Computed values

DFT-HSE06 gives NbZrO4F (C2/m, No. 12) an average distance from Nb to its 4 nearest neighbors of 1.833 Å. DFT-HSE06 predicts that Mg substituting for Sr in tetragonal TiSrO3 (I4/mcm, No. 140) (1/8 substitution) has a computed largest spacing between adjacent energy levels near the Fermi level of 3.608 eV and a computed gap between the highest occupied and lowest unoccupied levels of 3.608 eV. Experimentally, undoped TiSrO3 (I4/mcm) has a band gap of 3.2 eV (single crystal, 4.2 K, spectroscopic ellipsometry). DFT-r2SCAN gives Ru6WMoGe8 (R3, No. 146) an average DOS within approximately ±0.4 eV of the Fermi level of 0.561 states/eV per atom and an energy relative to the composition-weighted average of WRu3Ge4 and MoRu3Ge4 in their R3 forms of -2.910 meV per atom. DFT-HSE06 predicts that AgLa2Si (P21/m, No. 11) (remark: doubtful: it includes the strain energy of another functional's geometry) has a formation energy per atom of -0.5 eV atom⁻¹. Hartree-Fock gives a neutral N vacancy (site 8 of 8) in Al2Ga3In3N8 (Pm, No. 6) (32 atoms/cell) a computed largest spacing between adjacent energy levels near the Fermi level of 3.484 eV and a computed gap between the highest occupied and lowest unoccupied levels of 0.000 eV. DFT-HSE06 gives the (100) surface of ZnTl2F4 (I4/mmm, No. 139) (thickness t = 4.1 Å) an electron affinity (EA) of 1.9 eV. DFT-PBEsol gives B substituting for C (next to 1 Si and 3 W) in NbWSi2C4 (P3m1) (1 in 16) an average DOS within approximately ±0.4 eV of the Fermi level of 0.356 states/eV per atom. HISS gives CdI2-type SiS2 (P-3m1) a computed direct band gap of 3.337 eV and a mh* (harmonic average over directions) of 0.449 m_e. DFT-PBEsol gives Cd substituting for Mg in MgLa2Ir3Ge4 (P-4m2) (1 in 4) an average DOS within approximately ±0.4 eV of the Fermi level of 0.593 states/eV per atom. PET-OMat-S (machine-learned potential) predicts that NiMn2Cr (P4/mmm, No. 123) has an incompressibility of 70 GPa. AM05 predicts that Cu4BaP2 (R-3m, No. 166) has an average DOS within approximately ±0.4 eV of the Fermi level of 0.274 states/eV per atom. rev-vdW-DF2 gives a neutral Ge vacancy (site 10 of 13) in SnGe13C2 (Cm) (48-atom cell) an average DOS within approximately ±0.4 eV of the Fermi level of 0.173 states/eV per atom. DFT-HSE06 predicts that the (10-10) surface of CoMoAs2 (P63/mmc) (8.9 Å film) has a vacuum work function of 4.9 eV. DFT-PBEsol predicts that the (100) surface of MoIr8 (I4/mmm) (12.2 Å film) has an average DOS within approximately ±0.2 eV of the Fermi level of 1.065 states/eV per atom. DFT-r2SCAN gives a neutral C vacancy in CaC6 (P63/mmc) (42-atom cell, Ca-rich) a formation enthalpy of 3.6 eV. DFT-HSE06 gives SnNi2Zr (Fm-3m, No. 225) (remark: doubtful: it includes the strain energy of another functional's geometry) a formation energy per atom of -0.6 eV atom⁻¹. DFT-HSE06 gives the (101) surface of FeMn2B2 (P4/mbm, No. 127) (thickness t = 5.1 Å) (remark: doubtful: it includes the strain energy of another functional's geometry) a γ_surf of 2.7 J/m^2. DFT-PBEsol predicts that AgLaOSe (P4/nmm, No. 129) has a computed direct band gap of 1.197 eV. PET-OMat-S (machine-learned potential) gives HfZr3TiN5 (I4mm) an elastic stiffness constant C44 of 105.9 GPa and a Poisson's ratio (Voigt–Reuss–Hill average) of 0.267. MACE-MPA-0 (machine-learned potential) predicts that Ca substituting for Ta (7-fold site) in Ta3B4 (Immm, No. 71) (1/15 substitution) has a substitution energy of 3.0 eV. r²SCAN+SOC gives the (010) surface of Sc3SiTe2 (C2/m, No. 12) (thickness t = 18.0 Å) an average DOS within approximately ±0.2 eV of the Fermi level of 0.441 states/eV per atom. SCAN predicts that a neutral P antisite on the Mn site in PdMnP (P31m, No. 157) (27 atoms/cell) has an average DOS within approximately ±0.4 eV of the Fermi level of 0.524 states/eV per atom, a degree of spin polarisation around EF of -15.14 %, a total magnetic moment per cell of 21.68 μ_B and a largest on-site spin moment of 3.248 μ_B. mBEEF gives the (10-10) surface of Ga2Pd2ScLa (P-3m1, No. 164) (thickness t = 7.7 Å) an average DOS within approximately ±0.2 eV of the Fermi level of 0.803 states/eV per atom. DFT-PBEsol gives a neutral Sc vacancy (next to 3 C) in Sc8C3N (R-3m, No. 166) (vs. pure elements, 24 atoms/cell) a formation enthalpy of 4.5 eV. DFT-PBEsol gives a neutral H vacancy in K2MgCoH6 (P-3) (30-atom cell) an average DOS within approximately ±0.4 eV of the Fermi level of 0.223 states/eV per atom. DFT (LDA) predicts that Bi2PdRhBa (P21/m, No. 11) (remark: doubtful: it includes the strain energy of another functional's geometry) has a formation energy per atom of -0.6 eV atom⁻¹. DFT-r2SCAN predicts that Hf substituting for Ti (12-fold site) in Ti6MnP2 (P31m) (1 in 18) (remark: doubtful: the cells may differ in a second way, such as a distortion that only some of them made, so their differences needn't come from the stated change) has a substitution energy of 0.3 eV. DFT-r2SCAN gives the (010) surface of AlGaSc2N4 (C2/m, No. 12) (thickness t = 6.1 Å) an ionization energy of 4.1 eV. r²SCAN+D4 predicts that P substituting for O (site 1 of 3) in LaB3O6 (C2/c) (1 in 36) (remark: doubtful: the cell isn't fully relaxed) has a total magnetic moment per cell of 1 μ_B and a largest on-site spin moment of 0.310 μ_B. r²SCAN+D3(BJ)-ATM predicts that a neutral Sb vacancy in Bi2Sb2Se3Te3 (C2/m) (30-atom cell) (remark: doubtful: the moment doesn't fit the electron count, so bands are partly filled on this k-mesh) has a computed largest spacing between adjacent energy levels near the Fermi level of 0.419 eV and a computed gap between the highest occupied and lowest unoccupied levels of 0.000 eV. DFT-HSE06 predicts that the (10-10) surface of MnHfF6 (R-3) (6.7 Å film) has a largest on-site spin moment of 4.490 μ_B. DFT-r2SCAN gives the (110) surface of CuAgAuPd (P4mm, No. 99) (thickness t = 6.1 Å) (remark: doubtful) an average DOS within approximately ±0.2 eV of the Fermi level of 0.291 states/eV per atom.